When YbCuBi (space group P63mc) is calculated with PBE, the volume is 23.8 Å³ per atom.
When simple cubic phosphorus is calculated with r2SCAN+rVV10, the volume is 14.4 Å³ per atom. As measured, P (Cmce) has a volume of 19.03 Å³/atom (293 K, diffraction).
When KTl3Cl4 (space group Im-3m) is calculated with r2SCAN+rVV10, the volume is 27.0 Å³ per atom.
When α-manganese sulfide (space group Fm-3m) is calculated with PBE, the volume is 17.9 Å³ per atom. Experimentally, it has a volume of 17.82 Å³/atom (diffraction).